DFT results

GeSiO₄ (space group No. 186) by HSE06@PBE → calculated direct gap E_g,dir 6.301 eV
Al₄InN₅ (space group No. 166) by PBEsol0 → calculated direct gap E_g,dir 5.311 eV; vs experiment: Al0.8In0.2N (alloy, P63mc): band gap = 4.44 eV (film, in the basal plane, 300 K, spectroscopic ellipsometry)
cubic sodium tantalate (space group No. 221), under biaxial strain of +2% in the (001) plane by HSE06@PBE → calculated direct gap E_g,dir 4.797 eV; vs experiment: unstrained NaTaO3 (perovskite, Pnma): band gap = 4.0 eV (powder, solid-state synthesis at 850 °C)
Ge₂TiZrO₆ (space group No. 123) by HSE06 hybrid DFT → calculated direct gap E_g,dir 2.674 eV
hafnium silicate (space group No. 216) by DFT (PBE) → calculated direct gap E_g,dir 4.964 eV
gallium phosphide by GW (G0W0 from PBE) → calculated direct gap E_g,dir 2.454 eV; vs experiment: smallest direct gap = 2.78 eV (298 K, at zone centre)
Pb₂HfTiO₆ (space group No. 123), under an applied pressure of 5 GPa by HSE06 hybrid DFT → calculated direct gap E_g,dir 2.854 eV
Cu2In2S3Se (space group C2), -1.5% biaxial strain in the (001) plane by PBEsol+D3 (remark: doubtful: the gap is so narrow that the bands may be crossed or inverted) → calculated direct gap E_g,dir 0.018 eV; vs experiment: CuInSe0.5S1.5 (alloy, I-42d): band gap = 1.33 eV (film, 295 K, optical transmission)
gamma-magnesium orthogermanate, under biaxial strain of +1% in the (110) plane by HSE06@PBE → calculated direct gap E_g,dir 4.953 eV; vs experiment: Mg2GeO4 (spinel, Fd-3m): optical gap = 5.1 eV (film, spectroscopic ellipsometry)
SrMgGe (space group No. 216), constrained to the CaMgGe lattice by GW (G0W0 from PBE) → calculated direct gap E_g,dir 1.201 eV
willemite-II Si3N4 (space group I-43d) by DFT-LDA → calculated direct gap E_g,dir 4.102 eV; vs experiment: Si3N4 (c (cubic), Fd-3m): band gap = 4.8 eV
2H-copper indium oxide (space group No. 194), under biaxial strain of -1% in the (0001) plane by HSEsol → calculated direct gap E_g,dir 2.631 eV
SrGaSnH (space group No. 156) by GW (G0W0 from LDA) → calculated direct gap E_g,dir 0.738 eV
wurtzite cadmium selenide by HSE06+D3(BJ) (remark: doubtful: differences from other cells or methods may come from unequal k-meshes, smearings or other settings) → calculated direct gap E_g,dir 1.626 eV; vs experiment: band gap = 1.8 eV (0 K)
MgZn₂O₃ (space group No. 156) by PW91 → calculated direct gap E_g,dir 1.257 eV; vs experiment: MgZn2O3 (alloy, P63mc): band gap = 3.99 eV (film, optical transmission)
orthorhombic Sr2Si (space group Pnma), -1.5% biaxial strain in the (010) plane by PBE+D3(BJ) → calculated direct gap E_g,dir 0.297 eV
stannous fluoride (space group No. 92), +1.6% strain along [100], no Poisson relaxation by HSE06 hybrid DFT → calculated direct gap E_g,dir 4.955 eV
ZrSnS₄, sheet by r2SCAN meta-GGA → calculated direct gap E_g,dir 1.314 eV
Mg2CdZn3Se6 (space group P3m1) by PBE+D3(BJ) → calculated direct gap E_g,dir 1.142 eV
silica (space group No. 33), shear strain of +2.25% between the [100] and [010] directions by optB88-vdW → calculated direct gap E_g,dir 5.494 eV; vs experiment: unstrained SiO2 (P42/mnm): optical gap = 8.75 eV (single crystal, 290 K, optical absorption threshold)
MgGa₂GeN₄ (space group No. 25), (001) in-plane biaxial strain of +2%, no out-of-plane cell relaxation by mBJ → calculated direct gap E_g,dir 2.087 eV
CuAu-ordered Ga2AsP (space group P-4m2), +3% biaxial strain in the (001) plane, other dimensions held by PBE0@PBE → calculated direct gap E_g,dir 1.623 eV; vs experiment: GaP0.5As0.5 (alloy, F-43m): smallest direct gap = 2.04 eV (polycrystal, 1e+17 carriers per cm³, 300 K, electroreflectance)
CsNbO3 (space group R3m) by HSE06@PBE → calculated direct gap E_g,dir 5.579 eV
monoclinic AlNbO4 (space group C2/m) by HSEsol → calculated direct gap E_g,dir 5.279 eV